Calculated properties

## Ca2RuZn6 in #164
PET-OMAD-S (machine-learned potential) results
energy of formation: -0.19 eV/atom

## La4N2O3 in #12
LDA results
remark: doubtful: it includes the strain energy of another functional's geometry
energy of formation: -2.59 eV/atom

## Ta2Re3W2 in #8
r2SCAN+SOC results
remark: doubtful: it includes the strain energy of another functional's geometry
energy of formation: -0.15 eV/atom

## Hf4Zr4Ir4CoNi3 in #215
HSE06 results
energy of formation: -0.75 eV/atom

## Co2Zr2TiGe4 in Cm
r2SCAN results
energy of formation: -0.57 eV/atom

## Ca3Cu6As3Sb2P in #157
r2SCAN results
energy of formation: -0.46 eV/atom

## NbCr in #221
HSE06 results
remark: doubtful: it includes the strain energy of another functional's geometry
energy of formation: 0.54 eV/atom

## epsilon-Cu3Sn in #59
MACE-MPA-0 (machine-learned potential) results
energy of formation: 0.00 eV/atom
measured: formation enthalpy -32.8 kJ/mol (orthorhombic Cu3Ti type)

## PtSSe in Pm, sheet, 1 layer
PET-OMat-S (machine-learned potential) results
remark: doubtful: it includes the strain energy of another functional's geometry
energy of formation: -0.37 eV/atom

## Sn2Sb2Se5 in #164
rVV10 results
energy of formation: -0.35 eV/atom
measured: Sn2Sb2Se5 (phase not stated): formation enthalpy -338.6 kJ/mol (298 K, EMF)

## Pd2AuBi4 in R-3m
MACE-MPA-0 (machine-learned potential) results
energy of formation: -0.24 eV/atom

## Zr3Al2 in P42/mnm
PET-OMat-S (machine-learned potential) results
energy of formation: -0.40 eV/atom
measured: formation enthalpy -245 kJ/mol (tetragonal Al2Zr3 type (tP20), 298 K, solution calorimetry in liquid Al)

## Ti5Ru6As in #71
HSE06 results
remark: doubtful: it includes the strain energy of another functional's geometry
energy of formation: -0.93 eV/atom

## Ba2CaB2Se3S3 in #1
r2SCAN results
energy of formation: -1.50 eV/atom

## TiWNi2Si2 in P21/m
HSE06 results
remark: doubtful: it includes the strain energy of another functional's geometry
energy of formation: -0.63 eV/atom

## Zr3Ti3Ge2Si in #189
PET-MAD-S 1.6 (machine-learned potential) results
energy of formation: -0.84 eV/atom

## IrRh3 in #139
PBEsol results
energy of formation: -0.02 eV/atom

## YTaO4 in I41md
MACE-MPA-0 (machine-learned potential) results
energy of formation: -3.34 eV/atom
measured: YTaO4 (M' monoclinic, P2/c): formation enthalpy -2067 kJ/mol (powder, 298 K, oxide melt solution calorimetry with literature oxide enthalpies)

## Nb2CrRuN2 in #99
r2SCAN results
energy of formation: -0.75 eV/atom

## Hf6GaP2 in P-62m
SevenNet-0 (machine-learned potential) results
energy of formation: -0.75 eV/atom

## Y3IrAg2 in #164
vdW-DF-C09 results
remark: doubtful: it includes the strain energy of another functional's geometry
energy of formation: -0.54 eV/atom

## MgZrPdAg in #216
PBEsol results
energy of formation: -0.41 eV/atom

## ordered K0.5Na0.5CuTe in #164
HSE06 results
energy of formation: -0.71 eV/atom

## Lu2PdCu in Pmc21
HSE06 results
energy of formation: -0.68 eV/atom